We ran PBEsol on the (110) surface of B2 MgAu (space group Pm-3m) (11.5 Å film) and found that its density of states within about 0.2 eV of the Fermi level is 0.332 states/eV per atom.
We ran MACE-MPA-0 (machine-learned potential) on monoclinic SnSi$_2$O$_6$ (space group C2, monoclinic) and found that its volume is 14.9 Å³/atom.
We ran PBEsol on orthorhombic MgNa$_2$SeS (space group I2$_1$2$_1$2$_1$, orthorhombic) and found that its volume is 26.0 Å³/atom.
When the (11-20) trigonal AlGaAsSb surface (space group P3m1, trigonal) (8.4 Å thick film) is calculated with WC, the electron affinity is 3.76 eV.
We ran r2SCAN on the (11-20) rhombohedral Al$_2$In$_3$AsSb$_4$ surface (space group R3m, rhombohedral) (8.9 Å thick film) and found that its electron affinity is 3.95 eV.
We ran PBE+D3(BJ) on an atomically thin sheet of monoclinic indium monoselenide (2L) and found that its cleavage energy is 0.51 J/m2.
When TaS2 (P63/mmc) is measured, the work function is 5.6 eV. When an atomically thin sheet of 6R-tantalum disulfide (2L) is calculated with PBE (remark: doubtful), the work function is 5.91 eV.
When the (11-20) trigonal Bi$_2$NiPd surface (space group P-3m1, trigonal) (8.4 Å thick film) is calculated with PBEsol, the surface energy is 0.87 J/m2.
When the (110) orthorhombic LaSO surface (space group Cmce, orthorhombic) (8.0 Å thick film) is calculated with r2SCAN+D3(BJ), the ionization energy is 3.92 eV.
We ran PET-OMat-S (machine-learned potential) on orthorhombic NiPtGeSi (space group Pmn2$_1$, orthorhombic) and found that its bulk modulus is 147 GPa.
When rhombohedral ZrCdAu$_6$Se$_3$S$_3$ (space group R3, rhombohedral) is calculated with PBEsol, the formation energy is -0.25 eV/atom.
We ran PBEsol on the (010) surface of Pt2Mo-type VNi2 (space group Immm) (5.3 Å film) and found that its density of states within about 0.2 eV of the Fermi level is 1.712 states/eV per atom.
When the (11-20) trigonal ordered In$_{0.5}$Ga$_{0.5}$N surface (space group P3m1, trigonal) (5.0 Å thick film) is calculated with PBEsol, the electron affinity is 4.72 eV.
Experimentally, TaC (Fm-3m) has a formation enthalpy of -144.7 kJ/mol, or -0.7499 eV/atom (298 K). We ran r2SCAN on cubic tantalum carbide and found that its formation energy is -0.74 eV/atom.
When the (11-20) surface of Pb5S3Te2 (space group R-3m) (8.6 Å film) is calculated with LDA, the calculated band gap is 1.01 eV.
We ran PBE on the (110) zincblende magnesium telluride surface (6.9 Å thick film) and found that its mean distance to the nearest neighbour is 2.761 Å, its distance between the film's outermost nuclei is 4.914 Å and its shortest distance between two atoms is 2.742 Å.
When trigonal AlGa$_3$As$_2$Sb$_2$ (space group P3m1, trigonal) is calculated with SevenNet-0+D3(BJ) (machine-learned potential), the bulk modulus is 55 GPa.
We ran PBE on monoclinic CdCa$_5$O$_6$ (space group P2/m, monoclinic) and found that its volume is 14.1 Å³/atom.
When neutral antisite Al on the In sublattice in orthorhombic Al$_3$InAsPSb$_2$ (space group Pmm2, orthorhombic) (32-atom supercell, referenced to the pure elements) is calculated with r2SCAN, the formation energy is -0.34 eV.
We ran r2SCAN on the (110) D03 triiron silicide surface (9.9 Å thick film) and found that its density of states within about 0.2 eV of the Fermi level is 0.740 states/eV per atom, its spin polarisation near the Fermi level is -34.08 % and its largest spin moment on one atom is 2.849 μB.
When a (010) slab of orthorhombic Au$_2$S$_3$ (gold(III) sulfide) (space group Fdd2, orthorhombic) (3.5 Å thick film) is calculated with PBEsol, the surface energy is 0.25 J/m2.
We ran PBE+D3(BJ) on a neutral S vacancy (site 3 of 7) in NbMo3S7Se (space group P3m1) (36-atom cell, from the pure elements) and found that its formation energy is 3.39 eV.
When Sc2Se2Te (space group R-3m) is calculated with optB86b-vdW (remark: doubtful: it includes the strain energy of another functional's geometry), the formation energy is -1.51 eV/atom.
When cubic Pb$_3$Ag (space group Fm-3m, cubic) is calculated with r2SCAN, the volume is 27.8 Å³/atom.